optB88-vdW run on LaPdZn2 [R3m] finished: energy of formation = -0.55 eV/atom
optB88-vdW run on Ni₅Au [P4/mmm, no. 123] finished: energy of formation = 0.08 eV/atom
PBEsol run on KAlSbH [R3m, no. 160] finished: volume = 25.6 Å³/atom
AM05 run on fcc Pd, +2.4% [110] uniaxial strain finished: density of states within about 0.2 eV of the Fermi level = 2.176 states/eV per atom, mean Fermi velocity = 2.994 10⁵ m/s, Drude plasma energy (mean over directions) = 7.510 eV, resistivity times mean free path, ρλ (mean over directions) = 4.019 10⁻¹⁶ Ω m², energy relative to the unstrained cell = 3.378 meV/atom, uniaxial stress, positive in tension = 2.795 GPa; vs measured: unstrained Pd (Fm-3m): plasma energy = 5.46 eV (Drude fit by eye to infrared optical constants)
HSE06+D3 run on ScGaS₃ [P2₁/m, no. 11] finished: density = 3.045 g/cm³, mean distance to the nearest neighbour = 2.316 Å, lattice constant a = 6.166 Å, lattice constant b = 3.688 Å, lattice constant c = 10.19 Å, β of the conventional cell = 97.15 °
r2SCAN run on PtCo₂Cu₃ [P-6m2, no. 187] finished: net moment = 0.62 μB/atom
r2SCAN run on Sc2MnRu2Sn [P-3m1] finished: computed band gap = 0.00 eV
HSE06 run on SiGe₄C [I-4m2, no. 119], under an applied pressure of 3 GPa finished: lowest optical phonon at the zone centre (negative if imaginary) = 85.61 cm⁻¹
HSE06 run on AgMn2InTe4 [I-42m], +1.5% biaxial strain in the (001) plane, other dimensions held finished: mean distance to the nearest neighbour = 2.802 Å, shortest distance from In to its first shell of neighbours = 2.825 Å, longest distance from In to its first shell of neighbours = 2.825 Å
PBEsol run on GaAs [P4₂/mnm, no. 136] finished: volume = 23.9 Å³/atom; vs measured: GaAs (F-43m): volume = 22.59 Å³/atom (diffraction)
PET-OMAD-S (machine-learned potential) run on Rb₂SnCd₂Te₄ [C2/m, no. 12] finished: energy of formation = -0.61 eV/atom
PBEsol run on Ba₂ReH₇ [Cm, no. 8], -1.6% biaxial strain parallel to (001) finished: static permittivity = 11.7
PBEsol run on PbWO₄ [I4₁/a, no. 88], in the unit cell of CaWO₄ finished: computed smallest direct gap = 2.540 eV; vs measured: unstrained PbWO4 (scheelite, I41/a): band gap = 3.9 eV
HSE06 run on Hf₃Ti₂In [Cmmm, no. 65], under an applied pressure of 3 GPa (remark: without LO-TO splitting) finished: top optical phonon = 260 cm-1
r2SCAN+D3(BJ) run on W3MoS3Se5 [P3m1], +1% biaxial strain in the (0001) plane finished: energy relative to the unstrained cell = 3.134 meV/atom, mean in-plane stress, positive in tension = 2.534 GPa
rev-vdW-DF2 run on TaRu₂Al [I-4m2, no. 119] finished: density of states within about 0.2 eV of the Fermi level = 0.546 states/eV per atom, mean Fermi velocity = 4.097 10⁵ m/s
r2SCAN run on stannite Ag₂ZnSnS₄, -1% biaxial strain parallel to (110) finished: energy relative to the unstrained cell = 1.504 meV/atom, mean in-plane stress, positive in tension = -1.054 GPa
HSE06 run on LaYCo₂Ge₂Si₄ [Amm2, no. 38] finished: computed band gap = 0.00 eV
PET-MAD-S 1.6 (machine-learned potential) run on L12 Ni₃Sn [Pm-3m, no. 221], +3% biaxial strain parallel to (001) finished: energy relative to the unstrained cell = 15.07 meV/atom, mean in-plane stress, positive in tension = 5.975 GPa
PBEsol run on Hf₃Ni₆Zn₂Ga [Immm, no. 71] finished: bulk modulus = 174 GPa
PBEsol+SOC run on TaIr [Cmcm, no. 63] (remark: doubtful: it includes the strain energy of another functional's geometry) finished: energy relative to the P4/mmm structure = 26.93 meV/atom
CHGNet 0.3.0+D3(BJ) (machine-learned potential) run on SrBi₂O₄ [R-3m, no. 166], uniaxial strain ∥ [11-20]: +4.5%, transverse dimensions constant finished: lowest optical phonon at the zone centre (negative if imaginary) = 41.55 cm⁻¹
r2SCAN run on delafossite ScCuO₂ [R-3m, no. 166], -1.6% [1-100] uniaxial strain (remark: without LO-TO splitting) finished: top optical phonon = 703 cm-1
SevenNet-0 (machine-learned potential) run on In₂Ga₂As₃Sb [P3m1, no. 156], under an applied pressure of 1.5 GPa finished: volume = 27.4 Å³/atom